{"compound": "K2NaZnF6 (110) surface", "space_group": "Fm-3m, No. 225", "system": "11.7 Å thick film", "method": "hybrid DFT (HSE06)", "workfunction [eV]": 8.50}
{"compound": "VPd2Zn (110) surface", "space_group": "P4/mmm, No. 123", "system": "5.8 Å thick film", "method": "HSE03", "workfunction [eV]": 4.50}
{"compound": "WPtAu (101) surface", "space_group": "P4/nmm, No. 129", "system": "8.1 Å thick film", "method": "vdW-DF-cx", "workfunction [eV]": 5.24}
{"compound": "MnHgSe2 (11-20) surface", "space_group": "R-3m, No. 166", "system": "8.4 Å thick film", "method": "DFT-PBEsol", "workfunction [eV]": 5.03}
{"compound": "IrRh2Pt", "space_group": "P4/mmm", "system": "(110) surface, 3.8 Å film", "method": "HSEsol+SOC", "workfunction [eV]": 5.61}
{"compound": "La2Pd6Al (10-10) surface", "space_group": "P-3m1, No. 164", "system": "9.9 Å thick film", "method": "DFT (r2SCAN)", "workfunction [eV]": 3.23}
{"compound": "OsTlOCl4", "system": "nanosheet", "method": "r²SCAN+SOC", "workfunction [eV]": 6.70}
{"compound": "MoCo8 (100) surface", "space_group": "I4/mmm, No. 139", "system": "14.9 Å thick film", "method": "DFT-PBEsol", "workfunction [eV]": 4.67}
{"compound": "Fe2Pd3Au (110) surface", "space_group": "P4/mmm, No. 123", "system": "7.7 Å thick film", "method": "hybrid DFT (HSE06)", "workfunction [eV]": 4.66}
{"compound": "PtTe2", "space_group": "P63mc, No. 186", "system": "nanosheet, 2L", "expt.": "PtTe2 (1T, P-3m1): work function 4.65 eV (single crystal, (001) face, ultraviolet photoelectron spectroscopy)", "method": "r²SCAN+D3(BJ)", "remark": "doubtful", "workfunction [eV]": 4.32}
{"compound": "Pd6SnSb2 (10-10) surface", "space_group": "P-62m, No. 189", "system": "19.3 Å thick film", "method": "hybrid DFT (HSE06)", "workfunction [eV]": 4.66}
{"compound": "ScZrIn (100) surface", "space_group": "I4mm, No. 107", "system": "6.6 Å thick film", "method": "r²SCAN+D3(BJ)", "workfunction [eV]": 3.40}
{"compound": "YGa3Al2 (10-10) surface", "space_group": "P-3m1, No. 164", "system": "11.7 Å thick film", "method": "r²SCAN+SOC", "workfunction [eV]": 4.24}
{"compound": "Sc3As2S", "space_group": "P-3m1", "system": "(10-10) surface, 13.1 Å film", "method": "hybrid DFT (HSE06)", "workfunction [eV]": 3.94}
{"compound": "Sc5TiIn6 (001) surface", "space_group": "Immm, No. 71", "system": "13.3 Å thick film", "method": "vdW-DF", "workfunction [eV]": 3.40}
{"compound": "MgPtSn", "space_group": "P-62m", "system": "(10-10) surface, 10.7 Å film", "method": "hybrid DFT (HSE06)", "workfunction [eV]": 4.48}
{"compound": "Au2Al", "system": "(110)-cut slab, roughly 8 Å in thickness, outermost Al sites occupied by Ga", "method": "DFT (LDA)", "workfunction [eV]": 4.81}
{"compound": "Bi2Pd (110) surface", "space_group": "Fm-3m, No. 225", "system": "9.5 Å thick film", "method": "hybrid DFT (HSE06)", "workfunction [eV]": 4.19}
{"compound": "CaRhSiN", "space_group": "P4/nmm", "system": "(100) surface, 7.7 Å film", "method": "DFT-PBEsol", "workfunction [eV]": 3.69}
{"compound": "RhPdNiAl (110) surface", "space_group": "F-43m, No. 216", "system": "8.4 Å thick film", "method": "hybrid DFT (HSE06)", "remark": "doubtful", "workfunction [eV]": 4.45}
{"compound": "HfTiMoCo (110) surface", "space_group": "F-43m, No. 216", "system": "8.8 Å thick film", "method": "hybrid DFT (HSE06)", "workfunction [eV]": 4.22}
{"compound": "LaCoSb2 (100) surface", "space_group": "P4/nmm, No. 129", "system": "8.7 Å thick film", "method": "DFT-PBEsol", "workfunction [eV]": 3.67}
{"compound": "SrCuGe", "space_group": "P63/mmc", "system": "(11-20) surface, 4.1 Å film", "method": "DFT-PBEsol", "workfunction [eV]": 3.46}
{"compound": "Hf2ZrCN2", "space_group": "Immm", "system": "(010) surface, 11.4 Å film", "method": "r²SCAN+SOC", "workfunction [eV]": 2.40}
{"compound": "CaLa2As2 (100) surface", "space_group": "P4/mbm, No. 127", "system": "12.0 Å thick film", "method": "DFT-PBEsol", "workfunction [eV]": 3.19}
{"compound": "Ag8In3 (100) surface", "space_group": "C2/m, No. 12", "system": "9.0 Å thick film", "method": "OFR2", "workfunction [eV]": 4.07}
{"compound": "Pt5Ag4 (100) surface", "space_group": "I4/mmm, No. 139", "system": "8.5 Å thick film", "method": "HISS", "remark": "doubtful", "workfunction [eV]": 4.81}
{"compound": "Ta5Pt", "space_group": "C2/m", "system": "(100) surface, 9.6 Å film", "method": "hybrid DFT (HSE06)", "remark": "doubtful: the cells may differ in a second way, such as a distortion that only some of them made, so their differences needn't come from the stated change", "workfunction [eV]": 3.99}
{"compound": "Ta2CN (11-20) surface", "space_group": "P-6m2, No. 187", "system": "8.9 Å thick film", "method": "DFT-PBEsol", "workfunction [eV]": 4.44}
{"compound": "ThN", "system": "(001) film, about 13 Å thick", "method": "PBEsol+SOC", "workfunction [eV]": 1.77}
{"compound": "CaY4Rh5 (110) surface", "space_group": "P4/mmm, No. 123", "system": "9.6 Å thick film", "method": "hybrid DFT (HSE06)", "workfunction [eV]": 3.46}
{"compound": "RhAg8 (001) surface", "space_group": "I4/mmm, No. 139", "system": "6.1 Å thick film", "method": "N12", "workfunction [eV]": 4.06}